Calculated properties

Q: What does DFT-PBEsol give for monoclinic Cs$_{3}$Bi$_{2}$ in No. 15 (uniaxial ε_[100] = +1%, ε$_{⊥}$ = 0)?
A: The ⟨d$_{NN}$⟩ is 3.507 Å, the smallest first-neighbour distance of bismuth is 2.942 Å and the distance from Bi to its farthest first-shell neighbor is 2.942 Å.

Task: estimate the DFT-PBEsol result for trigonal InAlPAs in No. 156 (+3% axial strain in the [11$\bar{2}$0] direction).
Answer: computed E$_{g}$ 0.43 eV

Q: What does MACE-MPA-0 (machine-learned potential) give for CrFeNi2 in Pmmm?
A: The bulk modulus is 186 GPa.

Q: What does DFT-PBE give for tetragonal HfZrN$_{2}$ in No. 123 (biaxially strained by +1% in the (001) plane)?
A: The density of states within about 0.2 eV of the Fermi energy is 0.317 states/eV per atom, the average v$_{F}$ is 10.03 10⁵ m/s, the strain energy E$_{s}$ is 4.536 meV per atom and the ⟨σ$_{∥}$⟩ (tension positive) is 6.010 GPa.

Q: What does DFT-PBE give for monoclinic GaAlN$_{2}$ in No. 8?
A: The unit-cell parameter a is 11.65 Å, the unit cell dimension b is 3.173 Å, the lattice parameter c is 5.490 Å, the density is 4.626 g/cm³, the ⟨d$_{NN}$⟩ is 1.918 Å and the β (conventional cell) is 118.1 degrees.

Task: estimate the r²SCAN+D3(BJ) result for cubic Cs$_{2}$AuInBr$_{6}$ in No. 225.
Answer: computed E$_{g}$ 0.00 eV

Task: estimate the DFT-PBEsol result for CoNiSi4 in P4/mmm (at 3 GPa).
Answer: V/N 12.4 Å³/atom

Task: estimate the DFT-PBE result for rhombohedral HfNb$_{2}$VC$_{4}$ in No. 160 (biaxially strained by -1% in the (0001) plane).
Answer: density of states within about 0.2 eV of the Fermi energy 0.397 states/eV per atom, strain energy E$_{s}$ 3.989 meV per atom and ⟨σ$_{∥}$⟩ (tension positive) -5.865 GPa

Q: What does DFT-PBEsol give for tetragonal RbLaTi$_{2}$S$_{6}$ in No. 123?
A: The unit-cell parameter a is 4.746 Å, the lattice parameter c is 9.360 Å, the density is 4.036 g/cm³ and the ⟨d$_{NN}$⟩ is 2.541 Å.

Q: What does WC give for rhombohedral ZrTi$_{2}$Nb$_{2}$N$_{5}$ in No. 160?
A: The density of states within about 0.2 eV of the Fermi energy is 0.443 states/eV per atom.

Task: estimate the DFT-PBE result for Hf2Zr2C3N in R3m (-0.75% uniaxial strain along [0001]).
Answer: unit-cell parameter a 3.299 Å, lattice parameter c 31.97 Å, density 9.747 g/cm³, ⟨d$_{NN}$⟩ 2.295 Å, smallest first-neighbour distance of zirconium 2.283 Å and distance from Zr to its farthest first-shell neighbor 2.367 Å

Task: estimate the DFT-PBE result for cubic Sr$_{2}$CaMoO$_{6}$ in No. 225.
Answer: computed E$_{g}$ 2.06 eV
As measured, Sr2CaMoO6 (P21/c) has a band gap of 2.7 eV (powder, diffuse reflectance).

Q: What does DFT-PBE give for triclinic In$_{5}$Ga$_{3}$O$_{12}$ in No. 1 (biaxially strained by +2% in the (001) plane) (remark: doubtful)?
A: The hole effective mass (harmonic mean over directions) is 3.175 m0.

Q: What does DFT-PBEsol give for tetragonal Ba$_{2}$HfO$_{4}$ in No. 139 (-1% axial strain in the [001] direction) (remark: without LO-TO splitting)?
A: The highest phonon wavenumber at q = 0 (without LO–TO splitting) is 561 cm-1.

Task: estimate the DFT-PBE result for rhombohedral LiPtF$_{6}$ in No. 148 (-1% axial strain in the [0001] direction).
Answer: unit-cell parameter a 5.200 Å, lattice parameter c 13.54 Å, density 4.965 g/cm³, ⟨d$_{NN}$⟩ 1.938 Å, smallest first-neighbour distance of lithium 2.041 Å and distance from Li to its farthest first-shell neighbor 2.041 Å
Experiment gives unstrained LiPtF6 (R-3) a = 5.027, c = 13.656 Å (299 K, synchrotron powder XRD).

Q: What does DFT-r2SCAN give for monoclinic SnSi$_{2}$ in No. 12 (fixed GeSi$_{2}$ cell)?
A: The ⟨d$_{NN}$⟩ is 2.332 Å and the ⟨d⟩ from the Sn site to its 4 NNs is 2.587 Å.